Calculated properties

Task: estimate the SevenNet-l3i5 (machine-learned potential) result for δ-niobium mononitride.
Answer: polycrystalline longitudinal sound velocity 6.763 km/s, isotropic aggregate VS 2.487 km/s and elastic-constant Debye temperature TD 377.6 K
Experiment gives it a Debye temperature of 363 K (calorimetric, heat capacity). Experiment gives NbN (hexagonal epsilon-NbN, P63/mmc) a longitudinal speed of sound of 8.77 km/s (ceramic, 300 K, ultrasonic interferometry) and a transverse speed of sound of 4.91 km/s (ceramic, 300 K, ultrasonic interferometry).